Crystal & Symmetry & System & Theory & Remark & Result & measured \\
\hline
Ge$_{2}$CO$_{2}$ & I$\bar{4}$m2 & atomically thin sheet, 1 layer & LDA & - & electron affinity 6.34 eV & - \\
Co$_{2}$Ag$_{2}$SiGe$_{3}$ & Pm & - & LDA (VWN) & - & density of states within about 0.4 eV of the Fermi level 0.438 states/eV per atom & - \\
InGa$_{3}$TeSe$_{3}$ & P3m1 & Br$_{\mathrm{Te}}$ center, under -0.75% of biaxial strain in the (0001) plane (on the ordered crystal's own axes), 1 in 4 & LDA & doubtful & calculated widest gap near the Fermi level 0.258 eV & - \\
GeSi$_{5}$N$_{8}$ & I$\bar{4}$ & O$_{\mathrm{N}}$ center (next to 1 Ge and 2 Si), 1 in 16 & GFN1-xTB (tight binding) & - & calculated gap between filled and empty levels 0.000 eV & - \\
ZnRh2O4 & Fd-3m & - & GGA-PBE & doubtful & static permittivity 13.0 & - \\
PdSe & P4$_{2}$/m & - & GGA-PBEsol & - & lattice constant a 6.716 Å; lattice constant c 6.914 Å; density 7.898 g/cm³; mean distance to the nearest neighbour 2.433 Å; mean distance from Pd to its 4 nearest neighbours 2.442 Å & a = 6.73, c = 6.91 Å (B34), density = 7.8 g/cm³ \\
t-ZrO$_{2}$(100) slab & - & 9.0 Å film & PW91 & doubtful: it includes the strain energy of another functional's geometry & surface energy 1.42 J/m² & ZrO2 (tetragonal, P42/nmc): mean surface energy = 0.9 J/m² (powder, nanostructure, surface enthalpy, nanocrystalline, area from XRD crystallite size, oxide melt solution calorimetry) \\
SnSi$_{3}$(100) slab & P2/m & 5.7 Å film, hydrogen-capped & GGA-PBEsol & - & ionization potential 4.86 eV & - \\
HfZrC & Pmn2$_{1}$ & Mo$_{\mathrm{Hf}}$ center, 1 in 8 & GGA-PBE & - & density of states within about 0.4 eV of the Fermi level 0.602 states/eV per atom & - \\
Mo2ReS3Se3 & #8 & - & rev-vdW-DF2 & - & volume 19.0 Å³ per atom & - \\
InAlAsP & P3m1 & (11-20) surface, 8.2 Å film & r²SCAN & - & surface energy 0.68 J/m² & - \\
HfZr5N8 & R-3m & - & GGA-PBE & doubtful: it includes the strain energy of another functional's geometry & energy of mixing from Hf3N4 and Zr3N4 in the Fd-3m structure -3.221 meV/atom & - \\
L12 TaIr$_{3}$(111) slab & - & 4.5 Å film & GGA-PBE & - & mean distance to the nearest neighbour 2.606 Å; distance between the film's outermost nuclei 2.123 Å; shortest distance between two atoms 2.606 Å & - \\
ThAgPO & P4/nmm & (100) surface, 9.9 Å film & GGA-PBEsol & - & work function 3.39 eV & - \\
TaNb$_{2}$V$_{3}$N$_{6}$ & P$\bar{6}$ & - & GGA-PBEsol & - & density of states within about 0.4 eV of the Fermi level 0.251 states/eV per atom; energy of mixing from TaVN2 and NbVN2 in the P-6 structure 3.584 meV/atom & - \\
marcasite FeS2 & Pnnm & - & SevenNet-l3i5 (machine-learned potential) & - & volume 13.6 Å³ per atom & volume = 13.61 Å³/atom (diffraction) \\
In2SeS & P-3m1 & sheet, 2 layers & PBE+D3(BJ) & - & mean distance to the nearest neighbour 2.599 Å; height between the outermost atoms 13.60 Å; mean spacing of the layers 8.406 Å & - \\
Zr2SnGeO8 & I-42m & - & GGA-PBEsol & doubtful: it includes the strain energy of another functional's geometry & energy of formation -2.58 eV per atom & - \\
HfTa$_{3}$Se$_{8}$ & Pmmm & - & r²SCAN & doubtful: it includes the strain energy of another functional's geometry & energy of formation -0.85 eV per atom & - \\
MnBi$_{2}$S$_{2}$Te$_{2}$ & R3m & atomically thin sheet, 2 layers & rev-vdW-DF2 & - & largest spin moment on one atom 4.194 μB & - \\
TaMoCN & P-6m2 & B substituting for C, 25% B & LDA & - & density of states within about 0.4 eV of the Fermi level 0.535 states/eV per atom & - \\
B1 ZnO(110) slab & - & 6.1 Å film & SevenNet-l3i5 (machine-learned potential) & - & surface energy 1.26 J/m² & - \\
WP & P6$_{3}$mc & - & WC & - & density of states within about 0.4 eV of the Fermi level 0.704 states/eV per atom & - \\
MoN & P6$_{3}$/mmc & O$_{\mathrm{N}}$ center, 1 in 16 & GGA-PBEsol & - & substitution energy -0.31 eV & - \\